First-principles data

chalcopyrite AgGaSe2 [I-42d] was studied in revPBE, where its computed smallest valence-to-conduction band separation at the same k-point equals 0.26 eV. As measured, it has a band gap of 1.83 eV.
Within r2SCANh, Bi2I4O13 [P2_12_12_1, no. 19] is found to have a computed smallest valence-to-conduction band separation at the same k-point of 4.47 eV.
Within LC-ωPBE, monoclinic HfO2 [P21/c] (on the r2SCAN structure) is found to have a computed band-gap energy of 11.32 eV. As measured, it has a band gap of 5.7 eV (monoclinic).
PrRu4P12 [Im-3] was studied in BEEF-vdW, where its bulk modulus B equals 156 GPa. Measurements on it find a bulk modulus of 207 GPa (filled skutterudite).
rock-salt titanium(III) nitride [Fm-3m, no. 225] was studied in DFT (PBE), where its lattice parameter along the a axis equals 4.247 Å. Experimentally, it has a = 4.24 Å (cubic, 298 K).
Within DFT (r2SCAN), MoOCl2 [C2/m] is found to have a volume per atom of 20.1 Å^3/atom.
cubic trivanadium silicide was studied in r2SCAN+rVV10, where its magnetic moment per atom equals 0.18 μB per atom.
Within revPBE, YNaTe4O10 [P4_2/nbc, no. 133] is found to have a computed band-gap energy of 3.09 eV.
Within RPBE, C15 Cr2Nb [Fd-3m, no. 227] is found to have a volume per atom of 14.2 Å^3/atom. Measurements on it find a volume of 14.13 Å³/atom (diffraction).
tetraberyllium boride (Be4B) [P4/nmm, no. 129] was studied in r2SCANh, where its isotropic shear modulus equals 161 GPa, its orientation-averaged Young's modulus equals 350 GPa, its aggregate Poisson's ratio equals 0.0864, its elastic constant C11 equals 388 GPa, its elastic constant C12 equals -15.0 GPa and its elastic constant C13 equals 50.8 GPa. In experiments on it, the shear modulus is 135 GPa (ceramic, contains BeO and BeB2 impurities and some porosity) and the Poisson's ratio is 0.094 (ceramic, 1.5% voids).
Within r2SCAN-L, monoclinic thallium gallium selenide is found to have a lattice parameter along the a axis of 10.892 Å, a lattice parameter b of 10.881 Å, a unit cell dimension c of 15.934 Å and a crystallographic angle β of 99.77 °. When TlGaSe2 (C2/c) is measured, a = 10.772, b = 10.771, c = 15.636 Å (monoclinic layered, literature crystal structure, on the paper's own axes).
Au2Ho [I4/mmm, no. 139] was studied in HSEsol, where its volume per atom equals 19.8 Å^3/atom. As measured, it has a volume of 20.15 Å³/atom (diffraction).
barium magnesium tantalum oxide (Ba3MgTa2O9) [P-3m1, no. 164] was studied in DFT (PBEsol), where its volume per atom equals 13.5 Å^3/atom. As measured, it has a volume of 13.65 Å³/atom (diffraction).
Within BLYP, lithium perchlorate (LiClO4) [Pnma, no. 62] is found to have a lattice parameter along the a axis of 8.830 Å, a lattice parameter b of 7.158 Å and a unit cell dimension c of 5.018 Å. In the lab, it shows a = 8.657, b = 6.913, c = 4.832 Å (diffraction, on the paper's own axes).
BiSbTeSe2 [R3m] was studied in DFT (PBEsol), where its formation energy equals -0.28 eV per atom.
Within HSEsol, tetragonal AuCsCl3 perovskite [I4/mmm, no. 139] is found to have a formation energy of -1.15 eV per atom.
A15 AuZr3 was studied in BLYP, where its lattice parameter along the a axis equals 5.601 Å. When it is measured, a = 5.482 Å (A15).
Within r2SCAN0, 1T-platinum disulphide (structure relaxed with r2SCAN+rVV10) is found to have a computed smallest valence-to-conduction band separation at the same k-point of 2.37 eV.
Within r2SCAN+rVV10, corrected for spin-orbit coupling, alpha-bismuth orthoniobate is found to have a formation energy of -2.28 eV per atom.
dimercury sulfate (Hg2SO4) [P2/c, no. 13] was studied in PBE0, where its formation energy equals -1.02 eV per atom. Experiment gives it a formation enthalpy of -740 kJ/mol (298.15 K, CODATA evaluation of measurements).
Within PBEsol, Reuss's bound at 300 K, on the crystal relaxed again in that, Be4Si2O9H2 [Cmc2_1, no. 36] is found to have a bulk modulus B of 64 GPa. As measured, Be4Si2O9H2 (Cmc21) has a bulk modulus of 72 GPa (bertrandite, high-pressure X-ray diffraction).
Within BLYP, B1 potassium fluoride is found to have a computed band-gap energy of 5.89 eV. When it is measured, the band gap is 10.7 eV (rocksalt).
Within optB88-vdW, NaScSe2O6 [Pnma, no. 62] is found to have a formation energy of -1.89 eV per atom.
Within optB88-vdW, Al5Co2 [P6_3/mmc, no. 194] is found to have a spin contribution to the Co magnetic moment of 0.00 μ_B.
rock-salt stannous telluride was studied in HSEsol (remark: negative for an imaginary frequency, so the structure is unstable in this method), where its TO(Γ) frequency equals -41.7 cm-1. Experiment gives it a zone-centre TO phonon of 3.2 meV (rock salt, 4 K).
Within r2SCAN0, monoclinic copper difluoride is found to have a formation energy of -2.15 eV per atom. In experiments on it, the formation enthalpy is -543 kJ/mol, or -1.88 eV/atom (298 K).
tetragonal lead(II) titanate was studied in RPBE (remark: it relaxed far from the starting structure), where its formation energy equals -2.18 eV per atom. In the lab, it shows a formation enthalpy of -2.4765 eV/atom (298 K).
Within DFT (PBE), NiAs-type SnPt [P6_3/mmc, no. 194] is found to have a lattice parameter along the a axis of 4.184 Å and a unit cell dimension c of 5.511 Å. In experiments on it, a = 4.1, c = 5.43 Å (NiAs type, composition may deviate from nominal).
Within r2SCAN+D4, rock-salt rubidium chloride is found to have a lattice parameter along the a axis of 6.590 Å. Experiment gives it a = 6.581 Å (298 K).
monoclinic indium orthoniobate was studied in optB86b-vdW, where its computed band-gap energy equals 3.21 eV.
Within RPA, Ti2CS MAX phase (r2SCAN-optimized structure) is found to have a bulk modulus B of 183 GPa. As measured, Ti2CS (P63/mmc) has a bulk modulus of 191 GPa (powder, 298 K, high-pressure XRD).
Within OFR2, spinel zinc thiochromite is found to have a volume per atom of 17.4 Å^3/atom. When it is measured, the volume is 17.72 Å³/atom (diffraction).